[PET-OMat-S+D3(BJ) (machine-learned potential)] orthorhombic CaO2 [Pna21], ε_biax = -3% in the (001) plane: volume = 12.1 Å³/atom
[rVV10] GeSn10C [P3m1]: volume = 33.0 Å³/atom
[PET-OMat-S (machine-learned potential)] trigonal LiLuTe2 [P3m1]: volume = 30.7 Å³/atom
[DFT-r2SCAN] cubic MgPt6Ag [Fm-3m]: volume = 15.4 Å³/atom
[DFT-PBEsol] orthorhombic ordered Sc0.75In0.25N [Cmmm]: volume = 11.5 Å³/atom
[vdW-DF3-opt1] CdZn3Se2STe [Cm]: volume = 24.4 Å³/atom
[DFT-HSE06] YWO4 [Cmmm]: volume = 12.9 Å³/atom
[vdW-DF2] cubic Cs2NaCaF6 [Fm-3m], P = 6 GPa: volume = 17.1 Å³/atom
[DFT-HSE06] In5N2P2As [R3m], +2.4% biaxial strain in the (0001) plane: volume = 22.5 Å³/atom
[PET-OMat-S (machine-learned potential)] La2AgCu3 [Pmm2]: volume = 21.9 Å³/atom
[rev-vdW-DF2] Y3Hg2Ga [P4/mmm]: volume = 24.5 Å³/atom
[TM] In2Ge2S7 [Fd-3m]: volume = 20.3 Å³/atom
[DFT-HSE06] monoclinic ordered AgGaS0.5Se1.5 [C2], ε_biax = +0.8% in the (001) plane: volume = 24.4 Å³/atom
[BEEF-vdW] InTe-II: volume = 32.3 Å³/atom [measured: volume 29.22 Å³/atom (diffraction)]
[r2SCAN+SOC] monoclinic Zn2SnSeS3 [Cm]: volume = 23.4 Å³/atom
[MS0] tetragonal ScTi4Cu [P4/mmm]: volume = 17.5 Å³/atom
[PET-OMAD-S (machine-learned potential)] 3R-LaCuO2, ε_biax = +2.4% in the (0001) plane: volume = 18.4 Å³/atom [measured: unstrained LaCuO2 (R-3m): volume 18.10 Å³/atom (diffraction)]
[HISS] tetragonal Al3N2Sb [I-4m2]: volume = 15.3 Å³/atom
[DFT-PBEsol] Cs2NaTaSe4 [I-42m]: volume = 33.9 Å³/atom
[DFT-PBEsol] Ta3AsP2 [P-6m2]: volume = 16.0 Å³/atom
[PET-OMAD-S (machine-learned potential)] cubic Li3Tl [Fm-3m], P = 3 GPa: volume = 16.2 Å³/atom [measured: Li3Tl (Fm-3m) at ambient pressure: volume 18.55 Å³/atom (diffraction)]
[DFT-r2SCAN] tetragonal ordered AgIn0.5Ga0.5Se2 [I-4]: volume = 26.5 Å³/atom
[DFT-r2SCAN] rhombohedral Sr3La4O9 [R32]: volume = 18.6 Å³/atom
[optPBE-vdW] hexagonal TiZnGe [P-6m2]: volume = 15.7 Å³/atom
[DFT-r2SCAN] orthorhombic NbAuLi [Cmme], P = 12 GPa: volume = 14.5 Å³/atom
[DFT-PBEsol] Ti2HfSn [Cmcm]: volume = 18.5 Å³/atom
[HSE06+D3(BJ)] monoclinic MgAlBF8 [Cm]: volume = 12.9 Å³/atom
[HISS] rhombohedral ordered Ga0.8Al0.2As0.6Sb0.4 [R3m], ε_biax = +2.4% in the (10-10) plane: volume = 25.7 Å³/atom
[DFT (LDA)] Hf3RuN4 [Cmmm] (remark: doubtful: it relaxed to a cell whose proportions differ from the given one's by over 8%): volume = 10.8 Å³/atom
[GFN1-xTB (tight binding)] cubic WRh7 [Fm-3m]: volume = 14.4 Å³/atom
[rVV10] tetragonal V3Se2 [I4/mmm]: volume = 17.0 Å³/atom
[r2SCAN+D3(BJ)] monoclinic K2Na2GeO4 [C2/m]: volume = 14.2 Å³/atom